Simulation summary

- sodium orthovanadate (Na<sub>3</sub>VO<sub>4</sub>) in I-42m, #121, (100) facet, t<sub>film</sub> = 12.5 Å: DFT-LDA (remark: doubtful: it includes the strain energy of another functional's geometry) γ<sub>surf</sub> 0.92 J m⁻²
- ordered MgZnSi<sub>0.5</sub>Ge<sub>0.5</sub>S<sub>4</sub> in C2/m, #12, lithium dopant on a zinc site (Li<sub>Zn</sub>), site fraction 1/4: PET-MAD-S 1.6 (machine-learned potential) ΔE<sub>sub</sub> -0.03 eV
- Fe3Al in Fm-3m: DFT (PBE) density of states within about 0.4 eV of the Fermi energy 0.907 states/eV per atom, spin polarisation near the Fermi level -39.68 %, maximum spin magnetic moment on a single atom 2.416 μB [experiment: ordered moment 2.14 μB (for Fe, Fe I site)]
- SrMgHfTiO6 in Pmmm: DFT (PBEsol) maximum phonon frequency at Γ (simulation cell) 867.7 cm⁻¹
- SnPb2SeTe2 in P-3m1, (11-20) surface, 8.9 Å film: HSE06@PBE E<sub>vac</sub> − E<sub>CBM</sub> 3.65 eV
- ordered Hf<sub>0.5</sub>Ti<sub>0.5</sub>O<sub>2</sub> in P2<sub>1</sub>, #4: DFT (PBEsol) average bond length from Hf to its 7 closest atoms 2.112 Å
- cuprite cuprous oxide(111) slab, t<sub>film</sub> = 7.5 Å: DFT (PBEsol) E<sub>vac</sub> − E<sub>CBM</sub> 4.59 eV [experiment: Cu2O (cuprite, Pn-3m): electron affinity 3.2 eV]
- Sb2SeTe2 in R3m, sheet, 3 layers: PBEsol+D3(BJ) (remark: doubtful) ionization potential (IP) 5.31 eV
- SnGeSi<sub>10</sub> in Pm, #6: HSE06 hybrid DFT calculated band-gap energy 0.82 eV
- Cu2CoSiS4 in I-42m: DFT (PBE) (remark: not the ground state) lattice constant a 5.208 Å, lattice parameter c 10.51 Å [experiment: a = 5.264, c = 10.316 Å (X-ray powder diffraction)]
- PdNiSi<sub>2</sub>(010) slab in Pmn2<sub>1</sub>, #31, t<sub>film</sub> = 16.1 Å: DFT-LDA work function φ 5.02 eV
- Li2NbOsO6 in R-3, Sb substituting for Nb, 1 in 4: DFT (PBEsol) density of states within about 0.4 eV of the Fermi energy 0.399 states/eV per atom, spin polarisation near the Fermi level 10.85 %